Task: estimate the r²SCAN result for La5Ag4Sn in No. 123 (+2.25% shear deformation between [110] and [001]).
Answer: average nearest-neighbour interatomic distance 3.277 Å, shortest Sn–neighbor distance in the first coordination shell 3.342 Å and longest Sn–neighbour distance in the first coordination sphere 4.041 Å

Q: What does PBEsol give for NbTa4Mo in No. 12 (constrained to the NbW4Mo lattice)?
A: The D(E) averaged from about 0.2 eV below to about 0.2 eV above E_F is 0.971 states/eV per atom, the Voigt–Reuss–Hill shear modulus is 78.51 GPa, the Hill Young's modulus E_H is 215.8 GPa, the Poisson's ratio from the Hill-averaged bulk and shear moduli is 0.374, the polycrystalline longitudinal elastic wave velocity v_l is 4.951 km/s and the transverse acoustic velocity v_T in polycrystalline form is 2.221 km/s.

Q: What does r²SCAN give for In2AlGaS4 in P1?
A: The theoretical density is 3.813 g/cm³, the average nearest-neighbour interatomic distance is 2.436 Å, the lattice parameter a is 8.088 Å, the unit-cell parameter b is 8.269 Å and the c-axis length is 10.53 Å.

Task: estimate the DD-PBE0 result for C20H17N3O3 in No. 1 (at 0.5 GPa).
Answer: calculated E_gap 5.33 eV

Task: estimate the HSE06 result for W3Au in No. 223.
Answer: atomic volume 15.9 Å^3/atom

Task: estimate the WC result for AgCuHgGeSe4 in No. 40 ([100] axis strained by +2.4%, remaining dimensions unchanged).
Answer: calculated E_gap 0.00 eV

Q: What does MACE-MPA-0 (machine-learned potential) give for TaGe2 in Pnma (on the lattice of MoGe2)?
A: The bulk modulus B_0 is 211 GPa.

Q: What does PBEsol give for Au2AsPS8 in No. 81?
A: The electron effective mass is 1.27 m₀.

Task: estimate the PBEsol result for ReWCr10 in No. 2 (under biaxial strain of +1% in the (001) plane).
Answer: atomic volume 12.0 Å^3/atom

Task: estimate the r²SCAN+rVV10 result for ZnHgS2 in P21/m (on the lattice of CdHgS2).
Answer: electron effective mass 0.20 m₀

Task: estimate the r²SCAN result for Ba2IrCuCd4 in No. 38.
Answer: theoretical density 7.857 g/cm³, average nearest-neighbour interatomic distance 2.882 Å, lattice parameter a 8.138 Å, unit-cell parameter b 4.478 Å, c-axis length 11.37 Å and average Cd-site bond length (6 nearest neighbors) 2.952 Å

Q: What does PET-OMat-S (machine-learned potential) give for ordered HfIrCoIn0.5Ga0.5 in No. 115?
A: The bulk modulus B_0 is 162 GPa.

Q: What does MS0 give for Fe2Si8As3P5 in P1 (P1 order with 47% unlike pairs) (remark: doubtful: it includes the strain energy of another functional's geometry)?
A: The formation energy is -0.18 eV atom⁻¹.

Task: estimate the PBEsol result for VTiSi4 in No. 22 (+3% biaxial strain parallel to (001), zero out-of-plane strain).
Answer: D(E) averaged from about 0.2 eV below to about 0.2 eV above E_F 0.350 states/eV per atom, strain-induced change in total energy 26.59 meV/atom and mean in-plane stress σ_∥ (positive = tensile) 10.00 GPa

Q: What does PBEsol give for ordered In0.4Ga0.6P0.8Sb0.2 in No. 160 (-1.5% axial strain in the [11-20] direction)?
A: The strain-induced change in total energy is 1.353 meV/atom and the uniaxial stress σ (positive in tension) is -1.340 GPa.

Q: What does r²SCAN give for 6H-ZnS in P63mc (+3% uniaxial strain along [11-20])?
A: The hole effective mass m_h* harmonically averaged over directions is 0.446 m₀, the strain-induced change in total energy is 5.124 meV/atom and the uniaxial stress σ (positive in tension) is 2.788 GPa.
When unstrained ZnS (phase not stated) is measured, the hole mass is 0.59 m_e.

Task: estimate the MACE-MPA-0 (machine-learned potential) result for MnBi2AlO6 in No. 146 (remark: without LO-TO splitting).
Answer: highest-frequency Γ mode without LO–TO splitting 568 cm-1

Task: estimate the MACE-MPA-0 (machine-learned potential) result for Hf2V3Os in No. 166.
Answer: single-crystal elastic constant C44 62.28 GPa, Poisson's ratio from the Hill-averaged bulk and shear moduli 0.352, polycrystalline longitudinal elastic wave velocity v_l 4.568 km/s, transverse acoustic velocity v_T in polycrystalline form 2.184 km/s and Debye temperature from elastic constants 288.6 K

Task: estimate the mTASK result for ReWSe4 in No. 164 (at 6 GPa).
Answer: D(E) averaged from about 0.4 eV below to about 0.4 eV above E_F 0.447 states/eV per atom

Q: What does HLE16 give for Zn4HfGeO8 in C2/m?
A: The calculated E_gap is 3.00 eV.

Q: What does r²SCAN give for CaIrO3-type MgGeO3 (at 4 GPa)?
A: The atomic volume is 8.9 Å^3/atom.
When MgGeO3 (C2/c) at ambient pressure is measured, the volume is 10.88 Å³/atom (293 K, diffraction).

Task: estimate the r²SCAN result for LaCr4Se8 in No. 166 (FM).
Answer: atomic volume 24.5 Å^3/atom

Task: estimate the PET-OMat-S (machine-learned potential) result for Y2CuGe6 in Amm2 (+2% uniaxial strain along [010]).
Answer: strain-induced change in total energy 2.280 meV/atom and uniaxial stress σ (positive in tension) 1.852 GPa

Task: estimate the HSE06 result for La6UO12 in No. 148.
Answer: calculated lowest direct bandgap 3.748 eV